Simulation summary

* TaCo₂Ag (space group P4/mmm): PBEsol (remark: without LO-TO splitting) highest-frequency Γ mode without LO–TO splitting 265 1/cm
* spinel magnesium gallate (space group Fd3̄m): PBEsol (remark: without LO-TO splitting) highest-frequency Γ mode without LO–TO splitting 678 1/cm [experimental value: MgGa2O4 (alloy, Fd-3m): highest zone-centre phonon 744 cm⁻¹ (Raman)]
* CdZnSe2 (space group P-4m2): PET-MAD-S 1.6 (machine-learned potential) (remark: without LO-TO splitting) highest-frequency Γ mode without LO–TO splitting 198 1/cm
* antifluorite lithium sulfide, P = 20 GPa: PBE (remark: without LO-TO splitting) highest-frequency Γ mode without LO–TO splitting 527 1/cm [experimental value: Li2S (Fm-3m) at ambient pressure: highest zone-centre phonon 373 cm⁻¹ (powder, Raman spectroscopy)]
* cubic perovskite potassium tantalate: PBEsol (remark: without LO-TO splitting) highest-frequency Γ mode without LO–TO splitting 532 1/cm [experimental value: highest zone-centre phonon 543 cm⁻¹ (powder, 300 K, infrared reflectivity)]
* ScAlN2 (space group P-4m2), -0.8% biaxial strain in the (001) plane: PBEsol (remark: without LO-TO splitting) highest-frequency Γ mode without LO–TO splitting 666 1/cm
* AuInO₂ (space group P6₃/mmc): PET-OMAD-S (machine-learned potential) (remark: without LO-TO splitting) highest-frequency Γ mode without LO–TO splitting 646 1/cm
* ceria (CeO₂), under biaxial strain of -2% in the (001) plane: PBEsol (remark: without LO-TO splitting) highest-frequency Γ mode without LO–TO splitting 470 1/cm [experimental value: unstrained CeO2 (cubic fluorite, Fm-3m): highest zone-centre phonon 462 cm⁻¹ (powder, Raman spectroscopy)]
* copper diselenide (CuSe₂) (space group Pa3̄): PET-OMAD-S (machine-learned potential) (remark: without LO-TO splitting) highest-frequency Γ mode without LO–TO splitting 243 1/cm
* NiRhAl2 (space group P4/mmm): PET-OMAD-S (machine-learned potential) (remark: without LO-TO splitting) highest-frequency Γ mode without LO–TO splitting 388 1/cm
* Zr2TiN (space group P63/mmc): PET-MAD-S 1.6 (machine-learned potential) (remark: without LO-TO splitting) highest-frequency Γ mode without LO–TO splitting 452 1/cm
* Ru2Ge3 (space group I4/mmm): PBEsol (remark: without LO-TO splitting) highest-frequency Γ mode without LO–TO splitting 238 1/cm